Compound, Symmetry, Case, Functional, Remark, Result, lab value
GaAlBi2, "P3m1, trigonal", ε_biax = +3% in the (0001) plane, DFT (PBEsol), -, cell length a 4.604 Å; c 7.252 Å; mass density 6.418 g/cm³; nearest-neighbor distance averaged over all atoms 2.768 Å; d_min(Bi–first shell) 2.761 Å; maximum first-shell bond length around bismuth 2.795 Å, -
W (tungsten), "Im-3m, cubic", ε_biax = +1.5% in the (110) plane, PET-MAD-S 1.6 (machine-learned potential), -, E_strained − E_unstrained 9.146 meV per atom; average in-plane stress (tensile positive) 6.080 GPa, -
SiSe2 (silicon diselenide), "Ibam, orthorhombic", keeping the SiS2 lattice, PBE+D3(BJ), without LO-TO splitting, highest phonon wavenumber at q = 0 (without LO–TO splitting) 513 cm⁻¹, "unstrained SiSe2 (bulk chain structure of edge-sharing tetrahedra, Ibam): highest zone-centre phonon 515 cm⁻¹ (Raman)"
SnPt3S2Se6, -, "sheet, -1.6% uniaxial strain along a shortest lattice vector", GFN1-xTB (tight binding), -, E_strained − E_unstrained 1.610 meV per atom; uniaxial stress (tension positive) -0.819 N/m, -
CoMnTe2, "P-3m1, trigonal", -, DFT (PBEsol), -, volume per atom 18.4 Å³ per atom, -
Sr2TiMnO6, "Fm-3m, cubic", -, DFT (PBE), not the ground state, theoretical VBM–CBM gap 0.88 eV, -
SrHfI2, "P-3m1, trigonal", -, SevenNet-l3i5 (machine-learned potential), without LO-TO splitting, highest phonon wavenumber at q = 0 (without LO–TO splitting) 144 cm⁻¹, -
Mg2HgZn2Te5, R3m, R3m order with 12% unlike pairs, HSE06+D3(BJ), doubtful: it includes the strain energy of another functional's geometry, ΔE relative to the R3m ordered structure (0% unlike pairs) -0.204 meV per atom, -
HfS2 (hafnium disulphide), -, free-standing 2D crystal, DFT (PBE), -, harmonic mean of the directional hole effective masses 0.258 m₀, -
WCo2Ni2Si7, R3m, -1% biaxial strain in the (0001) plane, GFN1-xTB (tight binding), doubtful: it relaxed to a cell whose proportions differ from the given one's by over 8%, volume per atom 15.3 Å³ per atom, -
Ga5AlN6, "Cm, monoclinic", ε_biax = +1.2% in the (001) plane, DFT (PBE), -, maximum first-shell bond length around aluminum 1.936 Å; lattice strain Δd/d0 of the (001) planes -0.547 %, -
V5MoN6, "P-6m2, hexagonal", keeping the Nb5MoN6 lattice, SCAN, -, DOS within ~0.4 eV of EF 0.306 states/eV per atom, -
w-boron arsenide, -, -, GW (G0W0@PBE), -, theoretical minimum vertical band gap 2.741 eV, "BAs (zinc blende, F-43m): smallest direct gap 4.12 eV (300 K, spectroscopic ellipsometry)"
Ga2AlP3, "Imm2, orthorhombic", keeping the Ga2AlAs3 lattice, DFT (PBE), -, theoretical minimum vertical band gap 1.044 eV, -
Tl4Ga4SSe7, "P3m1, trigonal", -, PBE+D3(BJ), -, formation energy from the elements -0.33 eV/atom, -
InAlN2, "I-42d, tetragonal", -, AM05, doubtful: it includes the strain energy of another functional's geometry, energy per atom referenced to the Cm structure -41.00 meV per atom, -